{"compound": "TaVAu10", "space_group": "Imm2, orthorhombic", "method": "DFT-LDA", "remark": "not the ground state", "magnetic moment per atom [μB/atom]": 0.08}
{"compound": "GaBN2", "space_group": "P-4m2, tetragonal", "method": "r²SCAN", "atomic volume [Å^3/atom]": 8.4}
{"compound": "Tl3GaP4", "space_group": "Pm, monoclinic", "method": "r²SCAN", "average nearest-neighbor distance at the 4-coordinate Tl site [Å]": 2.601}
{"compound": "MgCu2SiTe3Se", "space_group": "Cm", "method": "PET-OMat-S (machine-learned potential)", "wavenumber of the lowest-lying optical phonon at the Brillouin zone centre (negative if imaginary) [cm^-1]": 45.43}
{"compound": "TiNi2Si2", "space_group": "Fmmm, orthorhombic", "method": "r²SCAN", "density of states within about 0.4 eV of the Fermi energy [states/eV per atom]": 0.652, "highest Γ-point phonon frequency of the simulation cell [cm^-1]": 554.8}
{"compound": "ordered Mg0.5Zn0.5O", "space_group": "P-3m1, trigonal", "system": "+0.5% axial strain in the [0001] direction", "method": "r²SCAN", "unit-cell parameter a [Å]": 2.993, "cell parameter along the c axis [Å]": 14.76, "mass density [g cm⁻³]": 5.296, "average distance from each atom to its closest neighbor [Å]": 2.115, "smallest first-neighbour distance of oxygen [Å]": 2.095, "longest center-to-vertex distance in the O coordination polyhedron [Å]": 2.143}
{"compound": "Y2PtGa3", "space_group": "Cm", "method": "DFT-LDA", "density of states within about 0.2 eV of the Fermi energy [states/eV per atom]": 0.460}
{"compound": "HfNbSi2As2", "space_group": "P4mm", "method": "GGA-PBEsol", "B_0 [GPa]": 150}
{"compound": "NiBi2", "space_group": "C2/m", "method": "r²SCAN", "unit-cell parameter a [Å]": 13.02, "b-axis lattice constant [Å]": 4.060, "cell parameter along the c axis [Å]": 5.559, "mass density [g cm⁻³]": 10.95, "average distance from each atom to its closest neighbor [Å]": 2.683, "∠(a, c) of the conventional cell [deg]": 100.2}
{"compound": "LiIrSe2", "space_group": "R-3m, rhombohedral", "system": "-3% (11-20) biaxial strain", "method": "HSE", "computed bandgap [eV]": 1.45}
{"compound": "In5PSb4", "space_group": "Imm2", "method": "GGA-PBEsol", "atomic volume [Å^3/atom]": 32.6}
{"compound": "ordered In0.5Ga1.5AsN", "space_group": "Pm, monoclinic", "method": "r²SCAN", "average distance from As to its 4 nearest neighbors [Å]": 2.462, "average distance from N to its 4 nearest neighbors [Å]": 2.071}
{"compound": "RaAu2I6", "space_group": "I4/mmm, tetragonal", "method": "HSEsol", "remark": "doubtful: the cell's symmetry or starting geometry may have kept it from a lower structure", "atomic volume [Å^3/atom]": 36.7}
{"compound": "LaIn", "space_group": "Imma, orthorhombic", "method": "optB88-vdW", "E_form [eV/atom]": -0.51}
{"compound": "WSSe", "space_group": "P-3m1, trigonal", "system": "(0001) in-plane biaxial strain of -2.4%, no out-of-plane cell relaxation", "method": "evGW0@r2SCAN", "computed bandgap [eV]": 1.38, "lab value": "WSSe (P3m1): optical gap 1.89 eV (film, 1 layer, 4 K, reflectance contrast and photoluminescence)"}
{"compound": "HfMo2O8", "space_group": "P-3m1, trigonal", "system": "-1.2% (0001) biaxial strain", "method": "r2SCAN+D3(BJ)", "computed bandgap [eV]": 3.77}
{"compound": "AgAlSeTe", "space_group": "I212121", "method": "r²SCAN", "wavenumber of the lowest-lying optical phonon at the Brillouin zone centre (negative if imaginary) [cm^-1]": 25.55, "lattice thermal conductivity (κ_xx + κ_yy + κ_zz)/3 at 300 K [W m⁻¹ K⁻¹]": 0.817, "average κ_L at 300 K (isotopically pure) [W m⁻¹ K⁻¹]": 0.819}
{"compound": "GaAlB2N4", "space_group": "R3m", "system": "-1% biaxial strain in the (0001) plane", "method": "mBJ", "computed bandgap [eV]": 3.94}
{"compound": "Na3Hg2In3Te8", "space_group": "P-4, tetragonal", "method": "r²SCAN", "mass density [g cm⁻³]": 5.063, "average distance from each atom to its closest neighbor [Å]": 2.859, "unit-cell parameter a [Å]": 6.937, "cell parameter along the c axis [Å]": 12.51, "average nearest-neighbor distance at the 4-coordinate Na site [Å]": 3.036}
{"compound": "SrCa2Se3", "space_group": "P-3m1, trigonal", "system": "fixed SrCa2S3 cell", "method": "GAM", "computed bandgap [eV]": 1.94}
{"compound": "AgCuF6", "space_group": "R-3, rhombohedral", "system": "-1.2% (11-20) biaxial strain", "method": "r2SCAN+D4", "magnetic moment per atom [μB/atom]": 0.00}
{"compound": "Rb2VCl3F", "space_group": "Immm, orthorhombic", "system": "+1.6% axial strain in the [001] direction", "method": "DFT-LDA", "remark": "not the ground state", "magnetic moment per atom [μB/atom]": 0.43}
{"compound": "zinc-blende AlAs", "space_group": "F-43m", "method": "AFQMC", "crystal binding energy relative to isolated atoms [eV/atom]": 3.887, "lab value": "cohesive energy 178 kcal/mol, or 3.86 eV per atom"}
{"compound": "LaYPtGe", "space_group": "Amm2, orthorhombic", "method": "GGA-PBEsol", "B_0 [GPa]": 86}